DFT results

Formula; Space group; lab value; Functional; Cell volume per atom [Å^3/atom]
cadmium(II) telluride; P6_3/mmc; CdTe (F-43m): volume 34.01 Å³/atom (diffraction); r2SCAN; 28.5
L12 Pd3Sn; Pm-3m; volume 15.71 Å³/atom (diffraction); LDA; 15.3